First-principles data

Formula, Symmetry, System, Method, Remark, Result, experiment
rhombohedral NaLiNb₂O₆, R3, sheared by +0.75% between the [0001] and [112̄0] axes, PET-OMat-S (machine-learned potential), -, strain-induced change in total energy 0.075 meV per atom; σ_shear 0.232 GPa, -
cubic GaAl₃N₄, P4̄3m, biaxially strained by +2% in the (001) plane, r2SCAN, -, V/N 11 Å³/atom, -
C54 titanium disilicide, -, -1% [001] uniaxial strain, MACE-MPA-0 (machine-learned potential), -, V/N 14 Å³/atom, unstrained TiSi2 (Fddd): volume 14.14 Å³/atom (diffraction)
VSiC2, P3m1, on the lattice of NbSiC2, r2SCAN, -, DOS within ~0.2 eV of EF 0.296 states/eV per atom; ⟨vF⟩ 1.822 10⁵ m/s; degree of spin polarisation around EF 99.91 %; largest on-site spin moment 0.903 μ_B, -
orthorhombic In₂AlN₃, Immm, constrained to the Sc₂AlN₃ lattice, PBEsol, -, orientationally averaged effective hole mass (harmonic average) 0.523 mₑ; modulus of rigidity (Hill average) 158.1 GPa; E_Hill 401.3 GPa; ν (Hill average) 0.269; vL (polycrystal) 7.893 km s⁻¹, -
h-magnesia, P6₃/mmc, at a pressure of 4 GPa, PBE, -, calculated band gap 3.6 eV, MgO (Fm-3m) at ambient pressure: band gap 7.8 eV (direct)
orthorhombic Cd₇S₃Se₂Te₂, Imm2, biaxially strained by +1% in the (010) plane, Stillinger-Weber (force field), -, strain-induced change in total energy 1.779 meV per atom; mean in-plane stress (negative in compression) 1.010 GPa, -
hcp aluminum, P6₃/mmc, -, PET-OMAD-S (machine-learned potential), -, lowest q = 0 optical phonon frequency ν_opt (minus sign if imaginary) 144.4 cm^-1, -
rhombohedral GeSnAs₂, R3m, -, LDA, doubtful: it includes the strain energy of another functional's geometry, formation energy from the elements 0.2 eV/atom, -
rhombohedral InGaSe₂, R3m, +3.6% [112̄0] uniaxial strain, LDA, -, V/N 26 Å³/atom, -
rhombohedral GaBAsP, R3m, +1.5% [11̄00] uniaxial strain, r2SCAN+rVV10, -, strain-induced change in total energy 2.180 meV per atom; axial stress under uniaxial loading (tensile positive) 2.799 GPa, -
rhombohedral LiSbTe₂, R3̄m, -, MACE-MPA-0 (machine-learned potential), -, modulus of rigidity (Hill average) 17.08 GPa; E_Hill 42.62 GPa; elastic stiffness coefficient c11 57.42 GPa; elastic stiffness coefficient c12 16.96 GPa; elastic stiffness coefficient c13 16.23 GPa; elastic stiffness coefficient c33 42.24 GPa, -
Co, Fm-3m, +0.5% biaxial strain in the (110) plane, MEAM (force field), -, strain-induced change in total energy 0.604 meV per atom; mean in-plane stress (negative in compression) 1.743 GPa, -
tetragonal Cd₂ZnSe₃, I4̄m2, biaxially strained by +3% in the (001) plane, r2SCAN, -, calculated lowest direct bandgap 1.129 eV, "unstrained Cd2ZnSe3 (alloy, P63mc): band gap 1.99 eV (295 K, photoluminescence)"
monoclinic WGeSi, Cm, +3% [010] uniaxial strain, LDA, -, maximum distance from W to its first-shell neighbors 2.712 angstrom; ⟨ε⊥⟩ -0.415 %, -
B2 WMo, -, -, PBE, -, DOS within ~0.2 eV of EF 0.520 states/eV per atom; ⟨vF⟩ 6.244 10⁵ m/s, -
SnSi3C2Ge2, Cm, -, GFN1-xTB (tight binding), -, V/N 17 Å³/atom, -
tetragonal In₂PAs, P4̄m2, -2% [001] uniaxial strain, HSE06, -, calculated lowest direct bandgap 0.664 eV, -
monoclinic KAg₃Se₂, C2/m, biaxially strained by +0.8% in the (010) plane, PBEsol, -, cell length a 16.41 angstrom; b-axis length 4.273 angstrom; unit cell dimension c 8.787 angstrom; calculated density 6.181 g cm⁻³; nearest-neighbor distance averaged over all atoms 2.731 angstrom; distance from selenium to the closest atom in its first coordination shell 2.585 angstrom, "KAg3Se2 (C2/m): a = 16.61, b = 4.384, c = 8.759 Å (crystal structure determination, on the paper's own axes)"
orthorhombic cobalt monosilicide (CoSi), Pmmn, -, TPSS, -, DOS within ~0.2 eV of EF 0.536 states/eV per atom; ⟨vF⟩ 3.152 10⁵ m/s; degree of spin polarisation around EF 9.42 %; largest on-site spin moment 0.458 μ_B, -
hcp metallic lithium, -, -, revPBE, without LO-TO splitting, ω_max(Γ) 321 cm^-1, -
trigonal MoWSSe₃, P3m1, "uniaxial ε_[0001] = +3%, ε⊥ = 0", B3LYP, -, calculated lowest direct bandgap 1.795 eV, -
tetragonal Ba₂HfZrAs₄, P4mm, -, PBE, -, DOS within ~0.2 eV of EF 0.066 states/eV per atom, -
tetragonal Pb₂HfNbO₆, P4/mmm, "+2.25% biaxial strain parallel to (100), zero out-of-plane strain", PBEsol, -, nearest-neighbor distance averaged over all atoms 2.221 angstrom; distance from hafnium to the closest atom in its first coordination shell 2.037 angstrom; maximum distance from Hf to its first-shell neighbors 2.125 angstrom, -